Simulation summary

Task: estimate the SevenNet-l3i5 (machine-learned potential) result for Bi4 I1 O4 P1 (C2/m, #12) (biaxially strained by +0.75% in the (001) plane).
Answer: V/N 21 Å^3/atom

Task: estimate the PBE+SOC result for Ag (Fm-3m, #225).
Answer: V/N 18 Å^3/atom
Measurements on Ag (Fm-3m) find a volume of 17.05 Å³/atom (293 K, diffraction).